Q: What does r2SCAN meta-GGA give for phi-AgIn$_{2}$ (space group I4/mcm, No. 140)?
A: The mean atomic volume is 22.4 Å3/atom.
Measurements on it find a volume of 22.17 Å³/atom (diffraction).